First-principles data

Formula, Symmetry, System, Functional, Result, experimental value
Ba1 Mg1 Tl1, No. 129, -, DFT-r2SCAN, principal EFG component Vzz at the Ba site 3.44 ×10²¹ V/m²; Ba-site field-gradient asymmetry parameter 0.00; magnitude of the Ba quadrupole coupling constant 19.7 MHz; highest zero-field quadrupole resonance frequency of the Ba nuclei 9.83 MHz; principal EFG component Vzz at the Mg site 0.15 ×10²¹ V/m²; Mg-site field-gradient asymmetry parameter 0.00, -
Ag4 Mg1 Sr1, No. 216, -, DFT-r2SCAN, mean Sr Bader volume 18.9 Å3; mean Mg Bader volume 11.8 Å3; mean Ag Bader volume 24.6 Å3, -
HfTaMn4, P-6m2, -, DFT-r2SCAN, maximum ρλ over the transport axes 66.3 ×10⁻¹⁶ Ω m², -
F8 Na3 W1, No. 15, -, r2SCAN+U, average QTAIM charge of Na 0.91 e; average QTAIM charge of W 3.18 e; average QTAIM charge of F -0.74 e, -
C9H10ClN3O5Ru, No. 2, -, r2SCAN with spin–orbit coupling, spin splitting ΔEVB 0.00 meV; valence-band spin-splitting strength αv 0.00 eV Å; spin splitting of the conduction band 0.00 meV; linear spin-splitting coefficient of the conduction band 0.00 eV Å, -
CaTiGeO5, C2/c, -, DFT-HSE06, computed smallest direct gap 4.53 eV; computed band gap including spin-orbit coupling 4.48 eV, -
Al1 Cr1 Mn1 Nb1, No. 216, -, DFT-r2SCAN, stiffness matrix element C11 297 GPa; stiffness matrix element C12 115 GPa; stiffness matrix element C44 121 GPa, -
Nb4 Pt5 Sn5, No. 82, Mössbauer hyperfine parameters of 119Sn, DFT-r2SCAN, site-averaged isomer shift δIS (CaSnO3 or SnO2 reference) 1.55 mm/s, -
F7 Sn1 Y1, No. 4, -, DFT-HSE06, computed bandgap energy 7.5 eV, -
Fe(SO4)2, C2/m, -, r2SCAN+U+rVV10, electron effective mass 5.10 m0, -
B2 La1 Pt8 Sr1, No. 191, -, DFT-r2SCAN, intraband plasma frequency 3.75 eV; root-mean-square Fermi velocity 5.57 ×10⁵ m/s; resistivity–mean free path product (ρλ) 21.8 ×10⁻¹⁶ Ω m²; minimum unscreened plasma frequency 2.85 eV; maximum plasma energy ħω_p 5.10 eV; ρ0λ along the best axis 13.0 ×10⁻¹⁶ Ω m², -
Ba1 Ca1 Si1, No. 189, -, DFT-r2SCAN, interband imaginary permittivity ε″ at 3 eV 12; interband imaginary permittivity ε″ at 5 eV 4.2, -
B2 Hf2 Ru5 Sb1, No. 127, -, DFT-r2SCAN, unscreened Drude plasma energy 2.70 eV; minimum unscreened plasma energy over polarizations 1.53 eV; energy of the lowest plasmon mode 23.08 eV; solar absorptance αs (opaque) 52 %; visible light transmittance of a 10 nm film 20 %; hyperbolic bandwidth 0.00 eV, -
C4H6CuN8, No. 14, -, DFT-HSE06, computed bandgap energy 3.9 eV, -
Br8 Np1 Pb2 Tl1, No. 10, -, r2SCAN+U, formation energy from the elements -1.3 eV per atom, -
Bi1 Eu1 Na3 Sb2 Sr2, No. 38, -, r2SCAN+rVV10, effective DOS Nv (T = 300 K) 3.3e+20 cm⁻³; energy separation to the next valence band of the same spin 0.00 eV; energy separation between the spin-up and spin-down valence-band maxima 0.77 eV, -
Al2 Bi1 Te4, No. 126, -, r2SCAN+rVV10, average QTAIM charge of Bi 0.62 e; average QTAIM charge of Al 1.98 e; average QTAIM charge of Te -1.15 e, -
C12H28Br12Cu6N4Pb, No. 148, -, r2SCAN+rVV10, bromine 4p occupation number per atom 5.6; DOS-weighted average of E − E_VBM over occupied Br 4p states -3.25 eV, -
As1 Bi2 H1 O6, No. 8, -, r2SCAN shifted to the HSE06 gap with spin–orbit coupling, refractive index in the long-wavelength limit 2.18; optical permittivity ε_opt 4.74; n at 589 nm 2.25; long-wavelength birefringence 0.180; Δn(589 nm) 0.206; reciprocal dispersive power 23, -
LiMg2Pt5, I4/mmm, -, DFT-r2SCAN, dNN(Li–Pt) 2.75 Å; dNN(Mg–Pt) 2.75 Å; shortest Pt–Pt bond length 2.75 Å, -
Na3EuTi2Nb2O12, P1, -, DFT-HSE06, computed bandgap energy 3.0 eV, -
O8 P2 Sc1 Sr1, No. 12, -, DFT-r2SCAN, magnitude of the Sc quadrupole coupling constant 19.8 MHz; highest zero-field quadrupole resonance frequency of the Sc nuclei 4.17 MHz; principal EFG component Vzz at the P site -0.92 ×10²¹ V/m²; P-site field-gradient asymmetry parameter 0.07, -
InZr5S8, C2/m, -, DFT-r2SCAN, intraband plasma frequency 1.88 eV; root-mean-square Fermi velocity 2.25 ×10⁵ m/s; resistivity–mean free path product (ρλ) 34.3 ×10⁻¹⁶ Ω m²; minimum unscreened plasma frequency 1.22 eV; maximum plasma energy ħω_p 2.65 eV; ρ0λ along the best axis 18.7 ×10⁻¹⁶ Ω m², -
Mo1 Rh1 Ti2, No. 123, -, DFT-r2SCAN, optical absorption per unit volume of a small spherical particle in water between 400 and 700 nm 10 μm²/μm³; optical absorption per unit volume of a small spherical particle in water between 700 and 1350 nm 3.7 μm²/μm³, -
Cr5 Ir1, No. 65, -, DFT-r2SCAN, L* value 77; redness (a*) 2; CIE b* 1; colour coordinate C* (CIELAB) 3, -
Pr2NiZrO6, P21/c, -, r2SCAN+U, principal EFG component Vzz at the Ni site 0.57 ×10²¹ V/m²; Ni-site field-gradient asymmetry parameter 0.36; magnitude of the Ni quadrupole coupling constant 2.22 MHz; highest zero-field quadrupole resonance frequency of the Ni nuclei 1.14 MHz; principal EFG component Vzz at the Zr site -1.70 ×10²¹ V/m²; Zr-site field-gradient asymmetry parameter 0.79, -
Au2 K1 Te2 Tl1, No. 164, -, r2SCAN+rVV10, formation energy from the elements -0.5 eV per atom, -
rubidium hydrogen sulfate (RbHSO4), No. 7, -, DFT-r2SCAN, mean atomic volume 15 Å^3/atom, RbHSO4 (P21/c): volume 15.04 Å³/atom (diffraction)
TaSeO5, P1, -, DFT-r2SCAN, dNN(Se–O) 1.60 Å; dNN(Ta–O) 1.73 Å, -
Ba1 Cu1 O7 P2, No. 2, -, DFT-r2SCAN, electron m* (∥ a) 9.0 m0, -
Eu3 Ga4 Ni4, No. 217, -, DFT-r2SCAN, N(EF) 0.75 per eV per atom, -
zirconium dodecaboride (ZrB12), No. 225, -, DFT-r2SCAN, intraband plasma frequency 6.67 eV; root-mean-square Fermi velocity 11.9 ×10⁵ m/s; resistivity–mean free path product (ρλ) 13.1 ×10⁻¹⁶ Ω m², "plasma energy 5.5 eV (25 K, fit to reflectivity and ellipsometry)"